DFT results

SnHfPb2O6 [Amm2, #38]
functional: SevenNet-0 (machine-learned potential)
volume per atom: 14.4 A^3/atom

Nb3HfO8 [Cmmm, #65], +0.8% [100] uniaxial strain
functional: PBEsol
volume per atom: 11.9 A^3/atom

In5PSb4 [R3m, #160], -1.5% [0001] uniaxial strain
functional: PBE
volume per atom: 34.1 A^3/atom

ZrHfO4 [Pmmn, #59], +0.5% [100] uniaxial strain
functional: PET-OMat-S+D3(BJ) (machine-learned potential)
volume per atom: 11.2 A^3/atom

Ni2Pt3Ge2Si3 [Cmmm, #65], under 4 GPa
functional: LDA
volume per atom: 13.8 A^3/atom

GaScN2 [R-3m, #166], -1.5% [11-20] uniaxial strain
functional: PBEsol
volume per atom: 10.2 A^3/atom

cubic perovskite SnCsF3
functional: PET-OMat-S+D3(BJ) (machine-learned potential)
volume per atom: 21.7 A^3/atom
experiment: SnCsF3 (P21/c): volume 22.72 Å³/atom (296 K, diffraction)

PbSnTe2 [Pmn21, #31]
functional: rev-vdW-DF2
volume per atom: 33.6 A^3/atom

NbZrBa2O6 [P4/mmm, #123], -1.6% (100) biaxial strain
functional: PET-OMAD-S (machine-learned potential)
volume per atom: 13.8 A^3/atom

tau-MnAl [P4/mmm]
functional: LDA
volume per atom: 12.3 A^3/atom

SnSiGe2O8 [P-1, #2]
functional: rigid-ion Morse (force field)
volume per atom: 9.7 A^3/atom

cubic ReO3 [Pm-3m]
functional: LDA
volume per atom: 12.7 A^3/atom
experiment: volume 13.02 Å³/atom (diffraction)

high-temperature tetragonal NiLa2O4, under 2 GPa
functional: revPBE
volume per atom: 14.5 A^3/atom
experiment: NiLa2O4 (I4/mmm) at ambient pressure: volume 13.61 Å³/atom (diffraction)

GaScO3 [Pm-3m, #221]
functional: optB88-vdW
volume per atom: 10.9 A^3/atom

ZrSi2N4 [Pm, #6]
functional: GFN1-xTB (tight binding)
volume per atom: 12.6 A^3/atom

hexagonal close-packed Ta
functional: PET-OMat-S (machine-learned potential)
volume per atom: 18.8 A^3/atom
experiment: Ta (P-421m): volume 18.44 Å³/atom (295 K, diffraction)